| crystal | symmetry | case | observed | functional | remark | result |
|---|---|---|---|---|---|---|
| Ni3In2Bi2 intermetallic | #12 | - | - | GGA-PBEsol | - | density of states within about 0.2 eV of the Fermi energy 0.494 states/eV per atom |
| La2Rh2In intermetallic | #127 | in the La2Rh2Cd lattice | - | r²SCAN | - | density of states within about 0.2 eV of the Fermi energy 0.516 states/eV per atom |
| AlBSb2 | #160 | (0001) in-plane biaxial strain of +2.25%, no out-of-plane cell relaxation | - | LDA | - | density of states within about 0.2 eV of the Fermi energy 0.038 states/eV per atom |
| TaSi3C2Ge2 | #156 | - | - | GFN1-xTB (tight binding) | - | density of states within about 0.2 eV of the Fermi energy 0.538 states/eV per atom |
| ZrAg | P4/mmm | - | - | optB88-vdW | - | density of states within about 0.2 eV of the Fermi energy 0.940 states/eV per atom; average Fermi velocity 5.332 10⁵ m/s |
| titanium tungsten vanadium nitride Ti2W2VN5 | #107 | - | - | GGA-PBEsol | - | density of states within about 0.2 eV of the Fermi energy 0.483 states/eV per atom |
| La2PtAu intermetallic | #38 | - | - | AM05 | - | density of states within about 0.2 eV of the Fermi energy 0.808 states/eV per atom |
| FePt | R-3m | - | FePt (P4/mmm): ordered moment 2.8 μB (for Fe) | GGA-PBE | - | density of states within about 0.2 eV of the Fermi energy 0.832 states/eV per atom; average Fermi velocity 4.123 10⁵ m/s; near-E_F spin polarization -56.04 %; largest on-site spin moment 2.894 μ_B |
| TaOS | #31 | P = 6 GPa | - | GGA-PBE | - | density of states within about 0.2 eV of the Fermi energy 0.482 states/eV per atom |
| cadmium niobium carbide Cd2NbC2 | #44 | - | - | WC | - | density of states within about 0.2 eV of the Fermi energy 0.492 states/eV per atom |
| HfNbC2 | R-3m | - | - | GGA-PBE | - | density of states within about 0.2 eV of the Fermi energy 0.321 states/eV per atom; average Fermi velocity 6.315 10⁵ m/s; orientationally averaged unscreened plasma frequency 5.637 eV; intraband plasma energy for polarisation parallel to the basal plane 5.521 eV; c-axis unscreened plasma energy 5.863 eV; bulk resistivity × MFP, directional mean 10.70 10⁻¹⁶ Ω m² |
| GeFe2O4 | #121 | - | GeFe2O4 (Fd-3m): ordered moment 3 μB (for Fe, give or take 0.1, in a non-coplanar order with six propagation vectors, by neutron diffraction, on a single crystal) | AM05 | not the ground state; doubtful: it relaxed to a cell whose proportions differ from the given one's by over 8% | density of states within about 0.2 eV of the Fermi energy 0.653 states/eV per atom; near-E_F spin polarization -99.67 %; largest on-site spin moment 3.560 μ_B |